Formula, Symmetry, System, Theory, Remark, Volume [Å³/atom], experiment
B2 YZn, Pm-3m, +2% biaxial strain in the (111) plane, DFT (r2SCAN), -, 23.4, unstrained YZn (Pm-3m): volume 22.56 Å³/atom (diffraction)
AlC2NbTi2, #156, at 12 GPa, DFT (PBE), -, 12.3, -
O6PbSnSr2, #123, -, DFT (PBEsol), -, 14.3, -
As2In5P2Sb, #119, -, GFN1-xTB (tight binding), -, 28.6, -
NbO4V, #65, +0.8% biaxial strain in the (001) plane, PET-OMat-S (machine-learned potential), -, 11.7, -
δ′-NbN, P63/mmc, -, r2SCAN+rVV10, "doubtful: the pseudopotential, basis or grid may have caused an error", 11.0, volume 10.55 Å³/atom (diffraction)
C2Nb3Ti, #8, -, PET-OMat-S (machine-learned potential), -, 14.0, -
GaLiO2, #156, -, DFT (PBE), -, 11.2, GaLiO2 (Pna21): volume 10.75 Å³/atom (diffraction)
wurtzite CdS, P63mc, -, DFT-LDA, -, 24.4, volume 25.12 Å³/atom (diffraction)
wurtzite Si0.5Ge0.5, #186, +1.2% uniaxial strain along [11-20], Tersoff (force field), -, 21.4, -
CoTaTi, #156, -, MACE-MPA-0 (machine-learned potential), -, 14.7, -
AlInN3Sc, #156, -, DFT (PBEsol), -, 10.7, -
Al2NP, #156, -1% biaxial strain in the (0001) plane, AM05, -, 14.7, -
B3Co4, #15, +1% uniaxial strain along [001], DFT (PBE), -, 8.3, -
CoNi4Si10, #166, -, DFT (PBEsol), -, 12.9, -
AsIn2N, #160, -, MACE-MPA-0 (machine-learned potential), -, 22.3, -